At the GGA-PBEsol level, monoclinic ordered Sc0.25Al0.75N (C2/m, No. 12) shows an electron effective mass m* of 0.73 m_0.

At the GGA-PBE level, monoclinic PbGa2O4 (Cc, No. 9) (+0.75% biaxial strain parallel to (001)) shows a strain energy per atom of 0.577 meV per atom and a mean in-plane normal stress in the tension-positive convention of 0.928 GPa.

According to MS2, sphalerite-type cadmium telluride has a calculated band-gap energy of 1.02 eV. Experiment gives CdTe (F-43m) a band gap of 1.56 eV (zincblende, 300 K).

At the MACE-MPA-0 (machine-learned potential) level, rhombohedral ordered MnTe0.75Se0.25 (R-3m, No. 166) (uniaxial [0001] strain of -0.75%) shows a V/N of 23.1 Å^3/atom.

According to GGA-PBEsol, CsCl-type AgSc has a theoretical density of 6.544 g/cc, a mean nearest-neighbour distance of 2.931 Å, a length of lattice vector a of 3.385 Å and an average Sc-site bond length (8 nearest neighbors) of 2.931 Å. As measured, AgSc (Pm-3m) has a = 3.412 Å (experimental lattice constant quoted from earlier work).

According to GGA-PBEsol, trigonal GdY2N3 (P-3m1, No. 164) has a second-order elastic constant C44 of 123.8 GPa, a largest atomic spin magnetic moment of 6.787 μB, a Voigt-Reuss-Hill Poisson ratio ν_VRH of 0.206, a polycrystalline P-wave velocity of 6.785 km s⁻¹, a transverse acoustic velocity vT in polycrystalline form of 4.128 km s⁻¹ and a θD^el of 556.6 K.

At the GGA-PBE level, RuCoNi (P21/m) (+1% biaxial strain in the (100) plane) shows a magnetic moment of 0.51 μ_B/atom.

According to PBE+D3(BJ), rhombohedral antimony(III) telluride (Sb2Te3) (R-3m, No. 166) has a V/N of 31.4 Å^3/atom. As measured, it has a volume of 31.24 Å³/atom (diffraction).

At the MACE-MPA-0 (machine-learned potential) level, Sr2SnRuO6 (C2/m) shows a wavenumber of the lowest-lying optical phonon at the Brillouin zone centre (negative if imaginary) of 79.09 cm⁻¹.

At the GGA-PBEsol level, orthorhombic TiSnO4 (Cmmm, No. 65) (constrained to the GeSnO4 lattice) (remark: doubtful) shows a wavenumber of the lowest-lying optical phonon at the Brillouin zone centre (negative if imaginary) of -64.46 cm⁻¹.

According to WC, rhombohedral ordered Ta0.4Nb0.6N (R-3m, No. 166) has a DOS within ~0.2 eV of EF of 0.454 states/eV per atom.

At the GGA-PBE level, trigonal CoCu3Al6 (P3m1, No. 156) shows a length of lattice vector a of 4.121 Å and a unit-cell parameter c of 9.920 Å.

According to GGA-PBEsol, cubic cesium lead trichloride (Pm-3m, No. 221) (-0.8% biaxial strain parallel to (111)) has a length of lattice vector a of 5.605 Å, a theoretical density of 4.212 g/cc, a mean nearest-neighbour distance of 3.029 Å, a shortest bond length from Cl to its first coordination sphere of 2.802 Å, a distance from Cl to its farthest first-shell neighbor of 2.802 Å and an εzz (z normal to the (111) plane) of 1.127 %. When unstrained CsPbCl3 (cubic perovskite, Pm-3m) is measured, the density is 4.168 g/cm³ (323 K, X-ray density). When unstrained CsPbCl3 (perovskite, Pm-3m) is measured, a = 5.605 Å (high-temperature form, above 47 C).

At the PET-OMat-S+D3(BJ) (machine-learned potential) level, ZrHf3O8 (C222) (+1% biaxial strain in the (010) plane) shows a V/N of 14.2 Å^3/atom.

At the LAK level, MgZn3O4 (Pmm2) (-3% biaxial strain in the (001) plane, other dimensions held) shows a calculated minimum direct band gap of 2.048 eV. In experiments on MgZn3O4 (alloy, P63mc), the band gap is 3.83 eV (film, optical absorption).

According to HSE06@PBE, rhombohedral SnGe2N4 (R3m, No. 160) has a calculated band-gap energy of 2.12 eV.

At the PBE+U level, Cs2RbMnF5 (P4/mbm) shows a V/N of 24.0 Å^3/atom.

According to PET-OMat-S (machine-learned potential), rhombohedral Ba10As5ClBr4 (R-3m, No. 166) has a K0 of 23 GPa.

According to GGA-PBE, Si3P4 (P63/m) (at 0.5 GPa) has a calculated band-gap energy of 0.00 eV.

At the GGA-PBEsol level, trigonal TiTa (P-3m1, No. 164) shows a DOS within ~0.2 eV of EF of 1.431 states/eV per atom and a mean Fermi velocity ⟨vF⟩ of 2.985 10⁵ m/s.

At the PET-MAD-S 1.6 (machine-learned potential) level, monoclinic Sn4S5Se2Te (Cm, No. 8) (+1.5% biaxial strain parallel to (001)) shows a V/N of 26.4 Å^3/atom.

According to Tersoff (force field), monoclinic ordered Ge0.3Si0.7 (Cm, No. 8) (uniaxial [010] strain of -1.6%) has a V/N of 20.6 Å^3/atom.

At the LDA level, NbC (P-6m2) shows a DOS within ~0.2 eV of EF of 0.833 states/eV per atom and a mean Fermi velocity ⟨vF⟩ of 3.617 10⁵ m/s.

At the MACE-MPA-0 (machine-learned potential) level, PtPbSTe (R3m) shows a K0 of 56 GPa.

According to MACE-MPA-0 (machine-learned potential), orthorhombic HfNbTi2O8 (Cmm2, No. 35) (uniaxial [100] strain of +2%) has a V/N of 11.9 Å^3/atom.

At the HSE06 level, a sheet of BePO3 shows a conduction band minimum below the vacuum level of 2.83 eV.

According to HSE06+D3(BJ), rhombohedral YSc2AlN4 (R3m, No. 160) has a calculated minimum direct band gap of 2.449 eV.

At the PBE+D3(BJ) level, trigonal W2ZrS6 (P3m1, No. 156) (-1% biaxial strain parallel to (0001)) shows a strain energy per atom of 3.135 meV per atom and a mean in-plane normal stress in the tension-positive convention of -2.674 GPa.

According to GGA-PBEsol, hexagonal La3TiO6 (P-62m, No. 189) has a magnetic moment of 0.07 μ_B/atom.

At the PBE+U level, rhombohedral barium nickel vanadate (BaNi2V2O8) (R-3, No. 148) shows a V/N of 13.2 Å^3/atom. In experiments on it, the volume is 12.58 Å³/atom (diffraction).

At the Stillinger-Weber (force field) level, monoclinic Zn6Se3TeS2 (P2, No. 3) (remark: doubtful: it relaxed to a cell whose proportions differ from the given one's by over 8%) shows a V/N of 21.4 Å^3/atom.

At the GGA-PBE level, D023 MnPd3 (I4/mmm, No. 139) (ferromagnetic configuration) shows a magnetic moment of 1.17 μ_B/atom.